When Y3NiIn5 (P-62m, No. 189) is calculated with MACE-MPA-0 (machine-learned potential), the lowest optical phonon frequency at Γ (imaginary shown as negative) is 69.15 1/cm.
In experiments on SiO2 (amorphous), the electron mass is 0.5 m_e (film, tunnelling effective mass, thermally grown thin oxide, Fowler-Nordheim tunnelling). When orthorhombic tridymite (silica) (C2221, No. 20) is calculated with v2-sregTM, the average electron effective mass is 0.57 m_e.
When RbScGaF7 (Amm2, No. 38) is calculated with evGW0@r2SCAN, the median of the optical transition energies is 18.59 eV.
When MgZnSe2 (Pmn21) is calculated with LC-ωPBE (remark: doubtful: it includes the strain energy of another functional's geometry), the configurational energy (Pmc21 ordering taken as zero) is 0.312 meV/atom.
When CuAl3P2Se2 (P-4m2, No. 115) is calculated with r2SCAN meta-GGA, the computed minimum direct energy gap is 1.214 eV.
When SnSeTe (I212121, No. 24) is calculated with evGW@r2SCAN, the computed band gap is 2.4 eV.
When MgMn2SnO6 (R3, No. 146) is calculated with r2SCAN meta-GGA, the formation energy from the elements is -2.2 eV per atom.
When Al3B3N3SbP2 (P31m, No. 157) ((0001) plane strained biaxially by +0.75%) is calculated with HSE06 hybrid DFT, the volume per atom is 12 Å³/atom.
When Ni2PtAl3 (P3m1, No. 156) (+1% (10-10) biaxial strain, out-of-plane dimension fixed) is calculated with HSE06 hybrid DFT, the computed band gap is 0.0 eV.
When Cu2NiO2 (C2/c, No. 15) (parallel spin configuration) is calculated with LDA+U, the largest local magnetic moment (spin contribution) is 1.519 μB.
When Zr4Cr2IrRh (P4/mmm, No. 123) is calculated with SevenNet-l3i5 (machine-learned potential), the volume per atom is 18 Å³/atom.
When Ba2SrLu4O9 (R32, No. 155) (pressurized to 20 GPa) is calculated with HSE06 hybrid DFT, the computed band gap is 5.0 eV.
When WRh4Al3 (I4/mmm) is calculated with TPSS, the density of electronic states g(E) within roughly 0.2 eV on either side of the Fermi level is 0.886 states/eV per atom.
We ran MACE-MPA-0 (machine-learned potential) on CaPbY4O8 (F-43m, No. 216) and found that its formation energy from the elements is -3.2 eV per atom.
When MgSnBi2 (I-42d, No. 122) (pressurized to 3 GPa) is calculated with r2SCAN meta-GGA, the change in cell volume is -7.143 %.
When InIrLi2 (I4/mmm) is calculated with SG4 (remark: doubtful), the density of electronic states g(E) within roughly 0.2 eV on either side of the Fermi level is 0.365 states/eV per atom and the average vF is 7.255 10⁵ m/s.
We ran r2SCAN meta-GGA on LiNbPt2 (P4/mmm, No. 123) ((001) plane strained biaxially by +2%) and found that its unit cell dimension a is 2.935 Å, its c is 6.809 Å, its D_calc is 13.87 g/cm³, its average distance from each atom to its closest neighbor is 2.637 Å, its shortest Li nearest-neighbour distance is 2.586 Å and its d_max from Li to its first coordination shell is 2.935 Å.
Measurements on unstrained InP (F-43m) find a volume of 25.03 Å³/atom (diffraction). When rocksalt indium phosphide (+1.6% [110] uniaxial strain) is calculated with r2SCAN meta-GGA, the volume per atom is 21 Å³/atom.
We ran BEEF-vdW on C6H11AuCl2S3 (P212121, No. 19) (+1% [001] uniaxial strain) and found that its average electron effective mass is 2.79 m_e.
When Ca5Bi2O2 (P4/mmm, No. 123) ((001) plane strained biaxially by +3.6%) is calculated with PET-MAD-S 1.6 (machine-learned potential), the strain-induced change in total energy is 23.18 meV/atom and the average in-plane stress (tensile positive) is 3.977 GPa.
When V2Ni12Si7 (P-3, No. 147) is calculated with DFT (PBEsol), the density of electronic states g(E) within roughly 0.4 eV on either side of the Fermi level is 0.604 states/eV per atom, the spin polarization around the Fermi energy is 12.28 % and the largest local magnetic moment (spin contribution) is 1.600 μB.
We ran DFT (PBEsol) on B4P2AsSb (P3m1) and found that its B0 is 140 GPa.
We ran vdW-DF2 on W3TaS2Se4Te2 (P3m1, No. 156) and found that its density of electronic states g(E) within roughly 0.4 eV on either side of the Fermi level is 0.214 states/eV per atom.
We ran r2SCAN meta-GGA on La18Ir3CoNi2 (P-1, No. 2) and found that its unit cell dimension a is 7.780 Å, its b lattice parameter is 10.41 Å, its c is 11.98 Å, its D_calc is 6.511 g/cm³, its average distance from each atom to its closest neighbor is 2.823 Å and its shortest Ni nearest-neighbour distance is 2.833 Å.
We ran PET-OMat-S (machine-learned potential) on AgNi3In (P-1, No. 2) and found that its volume per atom is 14 Å³/atom.
Experiment gives WB2 (P63/mmc) a bulk modulus of 349 GPa (powder, ultrasonic). We ran DFT (PBEsol) on hP12-WB2 (P63/mmc) and found that its B0 is 338 GPa.
We ran TASK on Mg2Zn3SeSTe3 (C2221, No. 20) and found that its average electron effective mass is 0.24 m_e.
When LaBiO3 (P-3m1, No. 164) is calculated with DFT (PBEsol), the formation energy from the elements is -2.4 eV per atom.
When Sr2CuInO3S (P4/nmm) is calculated with DFT (PBEsol), the strong-absorption edge at α = 10 × 10⁴ cm⁻¹ is 2.723 eV, the optical reflectivity at a wavelength of 589 nm is 19.92 %, the n at 589 nm is 2.603, the Im(ñ) at 589 nm is 0.147, the n at 193 nm is 2.540 and the Im(ñ) at 193 nm is 1.386.
When CuGe4 (P3121, No. 152) is calculated with BEEF-vdW, the volume per atom is 19 Å³/atom.
When Mg4La4CdHg3In4 (P-43m, No. 215) is calculated with r2SCAN meta-GGA (remark: doubtful: differences from other cells or methods may come from unequal k-meshes, smearings or other settings), the Voigt–Reuss–Hill shear modulus is 14.03 GPa, the Hill Young's modulus EH is 38.63 GPa, the C11 is 68.62 GPa, the C12 is 43.96 GPa and the C44 is 15.29 GPa.
We ran HSE03 on Sc2Bi2TeSe (P4mm, No. 99) and found that its volume per atom is 26 Å³/atom.